Computed values

Calculations on Al1 Bi2 Fe1 O6 in R3 with MACE-MPA-0 (machine-learned potential) (remark: not the ground state) yield a shear modulus (Hill average) of 48.37 GPa, a Young's modulus (Hill average) of 125.7 GPa, an elastic constant C11 of 220.7 GPa, an elastic constant C12 of 106.5 GPa, an elastic constant C13 of 38.22 GPa and an elastic constant C33 of 164.8 GPa.
Calculations on Re4 Se3 Te5 in Pm with rev-vdW-DF2 yield a formation energy of 0.05 eV per atom.
With DFT-PBEsol, we obtain for Cr1 Mo1 O12 Re2 in P4mm a volume of 13.1 Å³ per atom.
With DFT (r2SCAN), we obtain for NbMoN2 in P-6m2 a density of states within about 0.2 eV of the Fermi level of 0.457 states/eV per atom and a mean Fermi velocity of 4.001 10⁵ m/s.
Calculations on Co3Cu4Al5 in Cmm2 with SevenNet-0 (machine-learned potential) yield a volume of 13.3 Å³ per atom.
With DFT (r2SCAN), we obtain for Ca1 Cu1 Si1 in P6̄2m a density of states within about 0.2 eV of the Fermi level of 0.466 states/eV per atom.
With DFT-PBEsol, we obtain for Ag1 K1 O4 Y2 in C2/m (-0.8% biaxial strain parallel to (010)) an energy relative to the unstrained cell of 1.270 meV/atom and a mean in-plane stress, positive in tension of -1.522 GPa.
Calculations on Al2 Ga1 In1 O6 in P3̄m1 with MACE-MPA-0+D3(BJ) (machine-learned potential) (remark: without LO-TO splitting) yield a highest zone-center phonon of 725 cm⁻¹.
Calculations on Ba1 Mn4 O8 in I4/m with PBE+U yield a magnetic moment of 1.08 μB per atom.
With PET-OMat-S (machine-learned potential), we obtain for Sc1 Si3 in Pm3̄m (fixed ScGa₃ cell) a shear modulus (Hill average) of 18.80 GPa, a Young's modulus (Hill average) of 51.90 GPa, an elastic constant C11 of 84.15 GPa, an elastic constant C12 of 66.70 GPa, an elastic constant C44 of 31.21 GPa and a Poisson's ratio (Hill average) of 0.381.
Calculations on NbWMoC3 in P-6m2 (P-6m2 order with 0% unlike pairs) with DFT-PBEsol yield a formation energy of -0.22 eV per atom.
Calculations on NbW3C4 in Imm2 (+3% biaxial strain in the (100) plane) with DFT-PBE yield a lattice constant a of 2.898 Å, a lattice constant b of 11.78 Å, a lattice constant c of 5.275 Å, a density of 12.78 g/cm³, a mean distance to the nearest neighbour of 2.236 Å and a shortest distance from C to its first shell of neighbours of 2.220 Å.
Calculations on Ba1 Hf1 O6 Sn1 Sr1 in Pmmm (uniaxially strained by -0.8% along [010]) with DFT-PBE yield an electron effective mass of 0.34 electron masses.
Calculations on Al3PAs2 in P3m1 with PBE+D3(BJ) yield an electron effective mass of 0.32 electron masses.
With MACE-MPA-0 (machine-learned potential), we obtain for C1 Sn7 in Cm a volume of 30.3 Å³ per atom.
With PET-OMAD-S+D3(BJ) (machine-learned potential), we obtain for Ge1 N4 Si1 Sn1 in Pm (-2.4% biaxial strain parallel to (100)) a volume of 12.4 Å³ per atom.
Calculations on Bi1 Li1 O2 in P4mm with SevenNet-l3i5+D3(BJ) (machine-learned potential) yield a formation energy of -1.50 eV per atom.
With WC, we obtain for Ta1 Ti1 W2 in Pmmm a density of states within about 0.2 eV of the Fermi level of 1.250 states/eV per atom and a mean Fermi velocity of 4.423 10⁵ m/s.
Measurements on Sn2 Zr1 (Fddd) find a = 5.643, b = 9.574, c = 9.927 Å (C54 (TiSi2 type), powder XRD, on the paper's own axes). Calculations on Sn2 Zr1 in Fddd with DFT-PBE yield a lattice constant a of 5.722 Å, a lattice constant b of 9.688 Å, a lattice constant c of 10.02 Å, a density of 7.862 g/cm³ and a mean distance to the nearest neighbour of 2.987 Å.
Calculations on B1 Cl2 K1 O3 Zn2 in R32 (-0.8% biaxial strain parallel to (0001)) with DFT-PBEsol yield a volume of 20.2 Å³ per atom.
Calculations on O6 Sn1 Sr2 Ta1 in P4/mmm with MACE-MPA-0 (machine-learned potential) yield an elastic constant C44 of 55.96 GPa, a Poisson's ratio (Hill average) of 0.160, a longitudinal speed of sound in a polycrystal of 4.848 km/s, a transverse speed of sound in a polycrystal of 3.085 km/s and an elastic Debye temperature of 418.4 K.
Calculations on CsNaCl2 in R-3m with DFT (LDA) yield a volume of 28.6 Å³ per atom.
With DFT-PBEsol, we obtain for Al1 La1 S3 in I4̄m2 (remark: without LO-TO splitting) a highest zone-center phonon of 409 cm⁻¹.
Calculations on Cu6 Se5 Te1 in P3m1 (-2% biaxial strain parallel to (0001)) with DFT-PBE yield an energy relative to the unstrained cell of 6.107 meV/atom and a mean in-plane stress, positive in tension of -2.345 GPa.
Calculations on tungsten mononitride (WN) in P6̄m2 (fixed TaN cell) with DFT-PBEsol yield a theoretical band gap of 0.00 eV.
Calculations on H6 Li1 Pb1 Ti1 in F4̄3m (-1% biaxial strain parallel to (001)) with DFT-PBE yield a density of 4.317 g/cm³, a mean distance to the nearest neighbour of 1.923 Å, a shortest distance from Li to its first shell of neighbours of 1.873 Å, a longest distance from Li to its first shell of neighbours of 1.925 Å and a strain normal to the (001) plane of 0.674 %.
Calculations on Fe1 Ni1 Pt1 in P3m1 (-0.5% biaxial strain parallel to (0001)) with DFT-PBE yield a lattice constant a of 2.660 Å, a lattice constant c of 6.385 Å, a density of 13.14 g/cm³, a mean distance to the nearest neighbour of 2.543 Å, a shortest distance from Pt to its first shell of neighbours of 2.660 Å and a longest distance from Pt to its first shell of neighbours of 2.707 Å.
Calculations on As1 Bi1 Li6 in P4/mmm with DFT (r2SCAN) (remark: doubtful; without LO-TO splitting) yield a highest zone-center phonon of 417 cm⁻¹.
Calculations on a 2D sheet of Sn1 Ta1 Te4 with DFT-PBE (remark: doubtful) yield a density of states within about 0.2 eV of the Fermi level of 0.273 states/eV per atom.
Calculations on Hf1 O6 Si1 Zn2 in R3 (pressurized to 4 GPa) with rev-vdW-DF2 (remark: doubtful) yield a hole mass (harmonic mean over directions) of 2.825 m_e.
Calculations on Ge1 Si1 Ta1 Ti1 in Pmmm (+2.25% biaxial (001) strain at constant perpendicular cell length) with DFT-PBEsol yield a mean distance to the nearest neighbour of 2.607 Å, a shortest distance from Ta to its first shell of neighbours of 2.647 Å and a longest distance from Ta to its first shell of neighbours of 2.984 Å.
With MEAM (force field), we obtain for Co2 Fe1 Mn1 Ni4 in Pmm2 (uniaxially strained by +2.4% along [001]) an energy relative to the unstrained cell of 3.245 meV/atom and a uniaxial stress, positive in tension of 3.893 GPa.